First-principles data

GGA-PBEsol predicts that antiperovskite Ca3PbO (Pm-3m) has a cell volume per atom of 22.2 Å3/atom. In experiments on it, the volume is 22.77 Å³/atom (diffraction).
CHGNet 0.3.0 (machine-learned potential) gives orthorhombic Pb2HfTiS6 (Pmm2, orthorhombic) (at 4 GPa) a cell volume per atom of 22.7 Å3/atom.
GGA-PBEsol gives Ca (I4/mmm) a cell volume per atom of 40.4 Å3/atom. In the lab, Ca (Fm-3m) shows a volume of 43.93 Å³/atom (298 K, diffraction).
GGA-PBE gives tetragonal Ba2RuNbO6 (P4/mmm, tetragonal) (+2.4% biaxial strain in the (110) plane) a cell volume per atom of 14.0 Å3/atom.
SCAN predicts that MoAg (Cmmm) has a cell volume per atom of 16.0 Å3/atom.
r²SCAN predicts that Ba2PbSnO6 (P4/mmm) (+0.5% uniaxial strain along [110]) has a cell volume per atom of 15.0 Å3/atom.
SevenNet-0 (machine-learned potential) gives orthorhombic CsFeS2 (Immm, orthorhombic) a cell volume per atom of 29.5 Å3/atom. In experiments on CsFeS2 (Immm), the volume is 28.79 Å³/atom (diffraction).
GGA-PBE predicts that orthorhombic Ni6InBi (Pmm2, orthorhombic) has a cell volume per atom of 13.6 Å3/atom.
PBE+D3(BJ) gives rhombohedral Al2TeSe (R3m, rhombohedral) a cell volume per atom of 27.4 Å3/atom.
GGA-PBEsol gives CrMnPSb (P3m1) a cell volume per atom of 15.6 Å3/atom.
r²SCAN predicts that tetragonal In3As2Sb (I-4m2, tetragonal) has a cell volume per atom of 30.7 Å3/atom.
GGA-PBEsol gives IrCuAl6 (P-6m2) (at 2.5 GPa) a cell volume per atom of 14.9 Å3/atom.
MACE-MPA-0 (machine-learned potential) gives rutile FeF2 (P42/mnm) (-1% biaxial strain in the (001) plane) a cell volume per atom of 12.8 Å3/atom. Experimentally, unstrained FeF2 (P42/mnm) has a volume of 12.17 Å³/atom (diffraction).
r²SCAN gives tetragonal CsLaNb2O7 (P4/mmm, tetragonal) a cell volume per atom of 15.7 Å3/atom. In the lab, CsLaNb2O7 (P4/mmm) shows a volume of 15.49 Å³/atom (296 K, diffraction).
PET-OMat-S (machine-learned potential) predicts that cubic HfSiO4 (F-43m, cubic) has a cell volume per atom of 23.3 Å3/atom. In the lab, HfSiO4 (I41/amd) shows a volume of 10.73 Å³/atom (diffraction).
GGA-PBE gives Au2AgSn (C2/m) (at 0.5 GPa) a cell volume per atom of 20.0 Å3/atom.
PET-OMat-S (machine-learned potential) gives orthorhombic FeCoPtNi (Pmmm, orthorhombic) (+0.8% uniaxial strain along [001]) a cell volume per atom of 12.4 Å3/atom.
PET-MAD-S 1.6 (machine-learned potential) gives orthorhombic Sn3C2Ge (Cmc2_1, orthorhombic) a cell volume per atom of 19.5 Å3/atom.
MS2 gives rock-salt NaBr (Fm-3m) a cell volume per atom of 26.2 Å3/atom. In the lab, NaBr (Fm-3m) shows a volume of 26.65 Å³/atom (305 K, diffraction).
GGA-PBE predicts that monoclinic PtNi2 (P2_1/m, monoclinic) (no spin) has a cell volume per atom of 12.6 Å3/atom.
r2SCAN+D3(BJ) predicts that HfZrS4 (P-1) (C2/m order with 33% unlike pairs) has a cell volume per atom of 22.4 Å3/atom.
GGA-PBEsol predicts that tetragonal Ti2Pt2GeSi (P-4m2, tetragonal) has a cell volume per atom of 16.9 Å3/atom.
GGA-PBEsol gives monoclinic Ag2PbZrS4 (C2/m, monoclinic) a cell volume per atom of 22.1 Å3/atom.
GGA-PBEsol gives rocksalt InAs a cell volume per atom of 22.5 Å3/atom. When InAs (F-43m) is measured, the volume is 27.79 Å³/atom (diffraction).
GGA-PBEsol predicts that tetragonal GeTiO3 (P4mm, tetragonal) has a cell volume per atom of 12.4 Å3/atom.
MACE-MPA-0 (machine-learned potential) gives rhombohedral TiV3O6 (R3, rhombohedral) (+0.5% biaxial strain in the (0001) plane) a cell volume per atom of 10.8 Å3/atom.
PET-OMat-S (machine-learned potential) gives monoclinic CdZn3STe3 (Pm, monoclinic) (+1% biaxial strain in the (001) plane) a cell volume per atom of 28.9 Å3/atom.
GGA-PBEsol predicts that trigonal Pb5Si3 (P3m1, trigonal) (at 2 GPa) has a cell volume per atom of 27.1 Å3/atom.
r²SCAN predicts that monoclinic AuAgPb3 (C2, monoclinic) (-3% uniaxial strain along [001]) has a cell volume per atom of 26.4 Å3/atom.
MACE-MPA-0 (machine-learned potential) predicts that tetragonal LaGe2TaO6 (P4/mmm, tetragonal) has a cell volume per atom of 16.1 Å3/atom.
EAM (force field) predicts that monoclinic NiAl2 (C2/m, monoclinic) has a cell volume per atom of 13.0 Å3/atom.
rev-vdW-DF2 predicts that hexagonal PtGe (P6_3mc, hexagonal) has a cell volume per atom of 17.8 Å3/atom. Experiment gives PtGe (Pnma) a volume of 16.14 Å³/atom (diffraction).